crystal & space group & case & functional & remark & result & measured \\
\hline
gallium(III) antimonide & P4/mmm, tetragonal & - & PBEsol & - & lattice constant a 3.225 Å; lattice parameter c 4.433 Å; ρ 6.896 g/cm³; average nearest-neighbor distance ⟨d_NN⟩ 3.180 Å; minimum first-shell coordination distance d_min of Ga 3.180 Å; distance from Ga to its farthest first-shell neighbor 3.225 Å & GaSb (F-43m): density 5.61 g/cm³ (300 K) \\
ordered In0.75Sc0.25N & P3m1, trigonal & keeping the In3AlN4 lattice & r2SCAN & - & hole effective mass (harmonic mean over directions) 0.668 m_e; G_VRH 48.42 GPa; Young's modulus (Voigt–Reuss–Hill average) 133.9 GPa; C11 267.4 GPa; C12 167.8 GPa & - \\
zinc-blende germanium carbide & - & +3.6% axial strain in the [111] direction & PBE+D3(BJ) & - & strain energy E_s 19.19 meV per atom; uniaxial tensile stress (negative in compression) 14.08 GPa & - \\
C15 V2Zr & - & -2.4% equibiaxial strain in (001) & LDA & - & theoretical band gap E_g 0.00 eV & unstrained V2Zr (Fd-3m): band gap 0 eV (a metal, no gap) \\
elemental manganese & Im-3m, cubic & - & PBEsol & not the ground state & mean density of states in a window of roughly ±0.2 eV centred on E_F 2.068 states/eV per atom; mean Fermi speed 2.668 10⁵ m/s; spin polarization around the Fermi energy 46.30 %; max. atomic spin moment m_s 0.752 μB & Mn (I-43m): ordered moment 0.6 μB (for Mn) \\
SnZrS4 & Cmmm, orthorhombic & - & PBE & - & theoretical band gap E_g 0.00 eV & - \\
Ni2IrFe & P-3m1, trigonal & - & PBE & - & theoretical band gap E_g 0.00 eV & - \\
PdNi3 & P4/mmm & -3.6% uniaxial strain along [110] & PBE & - & lattice constant a 2.585 Å; lattice parameter c 14.41 Å; ρ 9.755 g/cm³; average nearest-neighbor distance ⟨d_NN⟩ 2.497 Å; minimum first-shell coordination distance d_min of Ni 2.442 Å; distance from Ni to its farthest first-shell neighbor 2.688 Å & - \\
indium monoantimonide-I & - & - & LAK & - & bulk modulus B_0 38 GPa & bulk modulus 47 GPa (zincblende) \\
GaBN2 & P-62m & - & LDA & - & conduction-band effective mass 0.35 m_e & - \\
Co3SSe2 & P4/nmm, tetragonal & keeping the Fe3SSe2 lattice & LDA & doubtful & mean density of states in a window of roughly ±0.4 eV centred on E_F 1.026 states/eV per atom; spin polarization around the Fermi energy 7.44 % & - \\
CuCo & P-6m2, hexagonal & +1% axial strain in the [11-20] direction & PBEsol & - & mean atomic volume 11.0 Å3/atom & - \\
Cd4HgTe5 & R3m & -0.8% biaxial strain in the (0001) plane & revPBE & - & strain energy E_s 0.878 meV per atom; average in-plane normal stress (+ tensile, − compressive) -0.490 GPa & - \\
ordered Ge0.25Si0.75 & R3m, rhombohedral & (0001) in-plane biaxial strain of +1.5%, no out-of-plane cell relaxation & SevenNet-l3i5 (machine-learned potential) & - & strain energy E_s 5.910 meV per atom; average in-plane normal stress (+ tensile, − compressive) 2.876 GPa & - \\
SnSrLi2S4 & I-42m, tetragonal & +1.2% axial strain in the [100] direction & PBE+D3(BJ) & doubtful & conduction-band effective mass 0.77 m_e & - \\
Sn3CuNi & P3m1, trigonal & - & BLYP & - & mean density of states in a window of roughly ±0.2 eV centred on E_F 0.534 states/eV per atom & - \\
CsAu3Se2 & P-3m1 & - & GW (G0W0@LDA) & - & theoretical band gap E_g 3.08 eV & - \\
PdTeSe & P3m1, trigonal & - & r2SCAN+rVV10 & - & mean density of states in a window of roughly ±0.2 eV centred on E_F 0.429 states/eV per atom; mean Fermi speed 5.913 10⁵ m/s & - \\
θ-Al2O3 & C2/m & at 10 GPa & PBEsol & - & lattice constant a 11.56 Å; b lattice parameter 2.889 Å; lattice parameter c 5.606 Å; ρ 3.733 g/cm³; average nearest-neighbor distance ⟨d_NN⟩ 1.776 Å; minimum first-shell coordination distance d_min of O 1.752 Å & Al2O3 (C2/m): a = 11.795, b = 2.91, c = 5.621 Å (powder, diffraction structure refinement, on the paper's own axes); Al2O3 (θ, C2/m) at ambient pressure: density 3.56 g/cm³ (293 K) \\
NbAlPb2O6 & P4/mmm, tetragonal & +3% axial strain in the [110] direction & PBE & - & mean transverse normal strain -0.779 % & - \\
GeSi2N4 & P21/m, monoclinic & -2% equibiaxial strain in (001) & PBEsol & doubtful & strain energy E_s 12.52 meV per atom & - \\
AlGaNAs & P-6m2, hexagonal & keeping the GaAlNP lattice & PBE & - & average nearest-neighbor distance ⟨d_NN⟩ 2.220 Å; average distance from the As site to its 5 nearest neighbors 2.325 Å & - \\
B2 RuTi & Pm-3m, cubic & +3.6% equibiaxial strain in (111) & MACE-MPA-0 (machine-learned potential) & - & mean atomic volume 15.1 Å3/atom & unstrained RuTi (Pm-3m): volume 14.42 Å³/atom (diffraction) \\
Sn3SeTe2 & I4/mmm, tetragonal & +5.4% shear, axes [001] and [100] & PBEsol & - & strain energy E_s 3.964 meV per atom; shear stress component 0.745 GPa & - \\
Hg2AsCl & P3m1, trigonal & - & PBE & - & mean density of states in a window of roughly ±0.2 eV centred on E_F 0.174 states/eV per atom & - \\
K2TaNbO6 & Pm & -2.25% biaxial strain in the (001) plane & PBEsol & - & strain energy E_s 13.75 meV per atom; average in-plane normal stress (+ tensile, − compressive) -7.955 GPa & - \\
NiPdGe2 & Pmn21, orthorhombic & +1% axial strain in the [100] direction & PBEsol & - & distance from Ge to its farthest first-shell neighbor 2.887 Å; mean transverse normal strain -0.450 % & - \\
alpha-MoB2 & P6/mmm & +2.25% shear strain between [0001] and [11-20] & AM05 & - & mean density of states in a window of roughly ±0.2 eV centred on E_F 0.477 states/eV per atom; mean Fermi speed 6.574 10⁵ m/s; strain energy E_s 2.308 meV per atom; shear stress component 3.857 GPa & - \\
ordered Mg2AsBr0.5Cl0.5 & P2/m, monoclinic & - & r2SCAN & doubtful: it includes the strain energy of another functional's geometry & ΔH_f -1.11 eV/atom & - \\
Al4In2Sb3As3 & Cm, monoclinic & - & LDA & - & theoretical lowest direct band-gap energy E_dir 0.200 eV & - \\
CdZn2SeTe2 & Cm & -1.2% biaxial strain in the (010) plane & PBEsol & - & mean atomic volume 27.4 Å3/atom & - \\
hexagonal GaInO3 & P63/mmc, hexagonal & +1.5% axial strain in the [0001] direction & LDA & - & conduction-band effective mass 0.19 m_e & - \\